B₄PAsSb₂ (space group R3m, no. 160), +1% uniaxial strain along [11-20]
functional: GGA-PBEsol
remark: without LO-TO splitting
ω_max(Γ): 757 cm^-1

AsTaO₄ (space group I4₁/a, no. 88)
functional: MACE-MPA-0+D3(BJ) (machine-learned potential)
remark: without LO-TO splitting
ω_max(Γ): 669 cm^-1

In2Ga3As4Sb (space group Cm), on the lattice of In2Al3As4Sb
functional: MACE-MPA-0 (machine-learned potential)
remark: without LO-TO splitting
ω_max(Γ): 241 cm^-1

Al₂BP₃ (space group P3m1, no. 156)
functional: r²SCAN
remark: without LO-TO splitting
ω_max(Γ): 712 cm^-1

ScIn3GaN5 (space group R3m), -2.25% biaxial strain in the (0001) plane, other dimensions held
functional: GGA-PBEsol
remark: without LO-TO splitting
ω_max(Γ): 708 cm^-1

Si2STeSe2 (space group Cm)
functional: optPBE-vdW
remark: without LO-TO splitting
ω_max(Γ): 515 cm^-1

CsRbK₂Au₂Sb₂ (space group Pm, no. 6), -1.5% biaxial strain in the (001) plane
functional: r²SCAN
remark: without LO-TO splitting
ω_max(Γ): 176 cm^-1

indium monotelluride (space group R3m, no. 160), -4.5% biaxial strain in the (0001) plane
functional: PET-MAD-S 1.6+D3(BJ) (machine-learned potential)
remark: without LO-TO splitting
ω_max(Γ): 223 cm^-1

BaCaAu₂Sb₂ (space group P3̄m1, no. 164)
functional: PET-MAD-S 1.6 (machine-learned potential)
remark: without LO-TO splitting
ω_max(Γ): 174 cm^-1

GaB3N4 (space group Pm), on the lattice of ScB3N4
functional: r²SCAN
remark: without LO-TO splitting
ω_max(Γ): 1159 cm^-1

NiAs-type BaO (space group P63/mmc), -2% biaxial strain in the (11-20) plane
functional: MACE-MPA-0 (machine-learned potential)
remark: without LO-TO splitting
ω_max(Γ): 380 cm^-1
measured: unstrained BaO (Fm-3m): highest zone-centre phonon = 146 cm⁻¹ (infrared TO mode)

RbGaTe₂ (space group I4/mcm, no. 140)
functional: rVV10
remark: without LO-TO splitting
ω_max(Γ): 207 cm^-1